Calculated properties

GaAlNAs (P3m1); SevenNet-l3i5 (machine-learned potential); volume: 16.6 Å³ per atom
RbInPdO3 (Imm2); MACE-MPA-0 (machine-learned potential); energy of formation: -0.95 eV per atom
ErCoMnSi2 (I-4m2); SevenNet-0 (machine-learned potential) (remark: not the ground state); energy of formation: -0.74 eV per atom
SnSi2O6 (C2), at 6 GPa; GGA-PBE; lattice constant a: 8.813 Å; lattice constant b: 4.671 Å; lattice constant c: 5.583 Å; density: 3.914 g/cm³; mean distance to the nearest neighbour: 1.661 Å; shortest distance from Si to its first shell of neighbours: 1.618 Å
GaBN2 (P-62m); HSE06@PBE; calculated band gap: 3.55 eV
Sc4In3N7 (Cm); PET-OMat-S (machine-learned potential); energy of formation: -0.97 eV per atom
CdMnO2 (R-3m); GGA-PBE; volume: 12.4 Å³ per atom
GdCoSb (Pnma); PBE+U; volume: 20.7 Å³ per atom
Sr2Zr2P3Cl3 (Amm2); PET-OMAD-S (machine-learned potential); volume: 23.8 Å³ per atom
SiO2 (P1), +0.5% biaxial strain in the (001) plane; PBE+D4; calculated smallest direct gap: 5.636 eV [experiment: unstrained SiO2 (P42/mnm): optical gap = 8.75 eV (single crystal, 290 K, optical absorption threshold)]
CoNi2Si6 (Immm); MACE-MPA-0 (machine-learned potential); volume: 13.2 Å³ per atom
Au2AgSn3 (P-3m1); MACE-MPA-0 (machine-learned potential); energy of formation: -0.13 eV per atom
B2 TiNi, 7.5 GPa; GGA-PBEsol; density: 7.042 g/cm³; mean distance to the nearest neighbour: 2.537 Å; shortest distance from Ni to another atom: 2.537 Å [experiment: TiNi (austenite, Pm-3m) at ambient pressure: density = 6.45 g/cm³ (typical value for wire)]
Pb4SnSe5 (I4/mmm), -1.6% strain applied along the [001] axis; GFN1-xTB (tight binding); energy relative to the unstrained cell: 6.098 meV/atom; uniaxial stress, positive in tension: -4.989 GPa
BaMgOS (R3m); MACE-MPA-0 (machine-learned potential); volume: 20.3 Å³ per atom
WSSe (P-3m1), +2.4% uniaxial deformation along [1-100], cell otherwise fixed; PBE0; calculated band gap: 1.92 eV [experiment: WSSe (P3m1): optical gap = 1.89 eV (film, 1 layer, 4 K, reflectance contrast and photoluminescence)]
Ti2HfCN2 (P3m1), +3% uniaxial strain along [0001], other dimensions held; GGA-PBE; density of states within about 0.4 eV of the Fermi level: 0.358 states/eV per atom; energy relative to the unstrained cell: 13.37 meV/atom; uniaxial stress, positive in tension: 13.23 GPa
AlB2-type ScB2 (P6/mmm); PET-OMAD-S (machine-learned potential); energy of formation: -0.89 eV per atom [experiment: formation enthalpy = -307 kJ/mol (298 K, solute-solvent drop calorimetry)]
W2Mo2S7Se (P3m1), -1.5% biaxial strain in the (0001) plane; MACE-MPA-0+D3(BJ) (machine-learned potential); energy relative to the unstrained cell: 8.507 meV/atom; mean in-plane stress, positive in tension: -5.199 GPa
Ni4AlSi (P-6m2); r²SCAN+rVV10; density of states within about 0.2 eV of the Fermi level: 0.532 states/eV per atom
Ba2ZrSi2O8 (P4bm); GGA-PBE; energy of formation: -3.07 eV per atom
Cs2CdSe2O6 (R-3m), under biaxial strain of +0.75% in the (10-10) plane; DFT-LDA; energy relative to the unstrained cell: 0.375 meV/atom; mean in-plane stress, positive in tension: 0.624 GPa
zinc blende SnGe; GGA-PBEsol (remark: doubtful); density of states within about 0.2 eV of the Fermi level: 0.063 states/eV per atom
WMo3S8 (Imm2); GFN1-xTB (tight binding) (remark: doubtful: it relaxed to a cell whose proportions differ from the given one's by over 8%; without LO-TO splitting); top optical phonon: 429 cm⁻¹